Computed values

Experiment gives BaO3Ti (P4mm) a thermal conductivity of 6.2 W/(m K) (300 K), a thermal conductivity of 5.5 W/(m K) (in the basal plane, 300 K, steady state) and a thermal conductivity of 2.6 W/(m K) (single crystal, along c, 295 K, frequency-domain thermoreflectance).
Task: estimate the r²SCAN result for rhombohedral BaO<sub>3</sub>Ti.
Answer: lowest optical phonon at the zone centre (negative if imaginary) 171.1 cm⁻¹, mean lattice thermal conductivity at 300 K 7.418 W/(m K), lattice thermal conductivity across the c axis at 300 K 7.589 W/(m K), lattice thermal conductivity along the c axis at 300 K 7.074 W/(m K) and mean lattice thermal conductivity at 300 K with a single isotope of each element 7.449 W/(m K)

In the lab, GaAs0.4P0.6 (alloy, F-43m) shows a band gap of 2.1 eV (300 K).
Q: What does M06-HF give for Ga5P3As2 in Imm2?
A: The theoretical band gap is 5.84 eV.

Q: What does MACE-MPA-0 (machine-learned potential) give for monoclinic Au<sub>2</sub>BiIn in Pm (remark: doubtful: it relaxed to a cell whose proportions differ from the given one's by over 8%)?
A: The shear modulus (Hill average) is 9.25 GPa, the Young's modulus (Hill average) is 26.47 GPa, the Poisson's ratio (Hill average) is 0.431, the longitudinal speed of sound in a polycrystal is 2.461 km/s, the transverse speed of sound in a polycrystal is 0.856 km/s and the elastic Debye temperature is 101.0 K.

Task: estimate the LAK result for orthorhombic Br<sub>3</sub>CsPb in Pnma.
Answer: theoretical smallest direct gap 3.546 eV